First-principles data

Crystal & Space group & Case & Theory & Remark & Result & expt. \\
\hline
CaO$_6$Ta$_2$ & C2/m, #12 & - & PET-MAD-S 1.6 (machine-learned potential) & - & Debye characteristic temperature from elastic data 386.9 K & - \\
Ir$_5$Rh & P4/mmm, #123 & - & DFT-PBEsol & - & ρ(300 K) 5 μΩ cm & - \\
S$_3$Sc$_2$ & R$\bar{3}$c, #167 & - & r²SCAN+D3(BJ)-ATM & - & volume per atom 21 Å³ per atom & - \\
AuCdNNi$_2$ & P4/mmm, #123 & - & DFT (r2SCAN) & without LO-TO splitting & highest phonon wavenumber at q = 0 (without LO–TO splitting) 526 cm-1 & - \\
O$_2$SrTl$_2$ & R$\bar{3}$m, #166 & - & r²SCAN+D3(BJ) & - & volume per atom 21 Å³ per atom & - \\
IrMo$_2$Rh & Pmmm, #47 & - & RPA@r²SCAN & doubtful: it includes the strain energy of another functional's geometry & formation energy -0.3 eV atom⁻¹ & - \\
AuBa$_2$ & Fm$\bar{3}$m, #225 & - & DFT-PBEsol & - & C$_{44}$ 2.87 GPa; ħω_p (directional average) 4.000 eV; ρ × λ (directional average) 15.27 10⁻¹⁶ Ω m²; ν (Hill average) 0.369; polycrystalline longitudinal sound velocity 2.232 km/s; transverse wave speed c$_T$ in a polycrystalline solid 1.018 km/s & - \\
AgCu$_2$Hf$_3$ & P4/mmm, #123 & - & SevenNet-l3i5 (machine-learned potential) & without LO-TO splitting & highest phonon wavenumber at q = 0 (without LO–TO splitting) 138 cm-1 & - \\
orthorhombic Mo$_2$O$_8$Zr & - & uniaxial strain ε = +1% along [001] & r²SCAN+SOC & - & volume per atom 18 Å³ per atom & unstrained Mo2O8Zr (Pmn21): volume 17.87 Å³/atom (diffraction) \\
Ba$_2$CrO$_4$ & I4/mmm, #139 & - & SevenNet-l3i5 (machine-learned potential) & - & lowest zone-center optical phonon frequency (negative if imaginary) -119.1 cm-1 & - \\
CuInSc & P6$_3$/mmc, #194 & - & HSEsol & - & Debye characteristic temperature from elastic data 357.6 K & - \\
PtRh & Pm$\bar{3}$m, #221 & - & DFT (r2SCAN) & - & density 16.71 g/cm3; mean distance to the closest neighbouring atom 2.679 Å; unit-cell parameter a 3.094 Å; avg. NN distance at the Pt site (8 neighbors) 2.679 Å & - \\
NbV$_6$ & R$\bar{3}$, #148 & fixed Ta$_6$Nb cell & DFT (r2SCAN) & - & calculated band-gap energy 0.0 eV & - \\
Br$_4$GeK$_2$ & C2/m, #12 & (001)-plane biaxial strain: +1%, cell clamped out of plane & BEEF-vdW & - & calculated band-gap energy 2.4 eV & - \\
CSi$_6$Sn & Pm, #6 & (100)-plane biaxial strain: -2.25%, cell clamped out of plane & DFT-PBEsol & without LO-TO splitting & highest phonon wavenumber at q = 0 (without LO–TO splitting) 760 cm-1 & - \\
Al$_3$Cd$_3$OS$_2$Sb$_3$ & Cm, #8 & - & MACE-MPA-0 (machine-learned potential) & - & transverse wave speed c$_T$ in a polycrystalline solid 1.869 km/s; Debye characteristic temperature from elastic data 211.4 K & - \\
CuFr$_5$O$_2$Po & P4/mmm, #123 & - & r²SCAN+rVV10 & - & formation energy -1.1 eV atom⁻¹ & - \\
CsIrSe$_2$ & R3m, #160 & - & DFT-PBEsol & - & volume per atom 25 Å³ per atom & - \\
B$_3$GaN$_4$ & P$\bar{4}$3m, #215 & - & hybrid DFT (HSE06) & - & calculated band-gap energy 5.0 eV & - \\
Al$_5$N$_2$P$_3$ & R3m, #160 & uniaxial strain ε = -2.4% along [11$\bar{2}$0] & HISS & - & calculated direct band gap 0.914 eV; strain energy 4.880 meV atom⁻¹; uniaxial stress (+ tensile, − compressive) -4.217 GPa & - \\
MgHgTe2 & I-42d & - & DFT-PBEsol & - & C$_{13}$ 33.75 GPa; C$_{33}$ 49.79 GPa; C$_{44}$ 17.88 GPa; ν (Hill average) 0.353; polycrystalline longitudinal sound velocity 3.067 km/s; transverse wave speed c$_T$ in a polycrystalline solid 1.460 km/s & - \\
CaTlSbBr3Cl3 & P1 & - & DFT (r2SCAN) & - & average high-frequency dielectric constant 3.631; n$_∞$ (orientational average) 1.905 & - \\
Be$_3$CdSe$_3$Te & R3m, #160 & - & hybrid DFT (HSE06) & without LO-TO splitting & highest phonon wavenumber at q = 0 (without LO–TO splitting) 540 cm-1 & - \\
Cd3 Pb1 S1 Se2 Te1 & Cm & at the lattice parameters of PbZn3TeSSe2 & HSEsol & doubtful: a control may not isolate what it is meant to, or may not be quite as described & calculated band-gap energy 1.9 eV & - \\
FeOsP$_4$ & P2/m, #10 & - & DFT (r2SCAN) & - & highest Gamma-point phonon wavenumber of the calculated cell 511.8 cm-1 & - \\
Cd$_2$NaP$_2$Rb & P4mm, #99 & fixed RbNaMg$_2$P$_2$ cell & DFT (r2SCAN) & doubtful & average high-frequency dielectric constant 8.084; n$_∞$ (orientational average) 2.843 & - \\
Al$_2$Ga$_3$N$_2$Sb$_3$ & I$\bar{4}$m2, #119 & - & HSEsol & - & calculated band-gap energy 0.0 eV & - \\
Br$_2$Cl$_4$Rb$_2$Zr & I4/m, #87 & - & DFT-PBEsol & - & lowest zone-center optical phonon frequency (negative if imaginary) 32.43 cm-1; average high-frequency dielectric constant 3.175; n$_∞$ (orientational average) 1.782; optical birefringence (extraordinary minus ordinary) 0.052 & - \\
AuIn$_3$Ni$_4$ & P4/mmm, #123 & - & SevenNet-l3i5 (machine-learned potential) & doubtful: it relaxed to a cell whose proportions differ from the given one's by over 8% & formation energy -0.1 eV atom⁻¹ & - \\
Mg2Au3Sb & P-3m1 & - & PET-MAD-S 1.6 (machine-learned potential) & - & bulk modulus B$_0$ 74 GPa & - \\
HfS$_2$Se$_2$Sn & Pm, #6 & - & r²SCAN+rVV10 & without LO-TO splitting & highest phonon wavenumber at q = 0 (without LO–TO splitting) 316 cm-1 & - \\
zinc-blende ZnSe & F-43m & -1.5% uniaxial strain along [111] & Stillinger-Weber (force field) & - & strain energy 1.230 meV atom⁻¹; uniaxial stress (+ tensile, − compressive) -1.142 GPa & - \\